Compound & Space group & Method & Result & experiment \\
\hline
BaNiN & P42/mmc & r2SCAN+rVV10, from the optical spectrum & Drude plasma energy ħω_p 3.46 eV & - \\
CsSiPTe & Cc & r2SCAN+rVV10 & ρ_calc 3.77 g/cm^3; decomposition energy (negative if stable) 126 meV/atom; cohesive energy E_c 3.45 eV per atom & - \\
BaSrTi2O6 & Cm & r2SCANh & volume per atom 12.4 Å³/atom & - \\
Rb2AuBi & Cmcm & r²SCAN & ρ_calc 6.02 g/cm^3; cohesive energy E_c 2.32 eV per atom & - \\
GaSeBr & Pca2_1 & HSE06+D3 & formation energy per atom -0.81 eV per atom & - \\
rock salt BaO & Fm-3m & the Bethe-Salpeter equation (on r2SCAN's bands) & S_1 exciton binding energy (BSE) 0.347 eV; energy of the first bright exciton relative to the lowest singlet exciton 227 meV; energy difference ΔE between the first non-dark singlet state and the lowest singlet state 227 meV; E(S_1) − E(T_1) 18.2 meV & exciton binding energy 56 meV \\
CuGaO2 & Pna21 & HSE & theoretical lowest direct bandgap 1.75 eV & band gap 1.47 eV (powder, diffuse reflectance absorption edge) \\
FeSeS & Pmn2_1 & HSE & theoretical lowest direct bandgap 2.30 eV & - \\